| compound | symmetry | observed | method | result |
|---|---|---|---|---|
| hexagonal WSi2 | P6_3/mmc, No. 194 | WSi2 (I4/mmm): volume = 13.48 Å³/atom (diffraction) | HSE06+D3 | average volume per atom 14.9 Å³ per atom |
| tetragonal HfZrIr2Sb2 | P-4m2, No. 115 | - | r2SCAN with the gap of HSE06, with independent particles | film k at 365 nm 2.21; film refractive index at 365 nm 5.18 |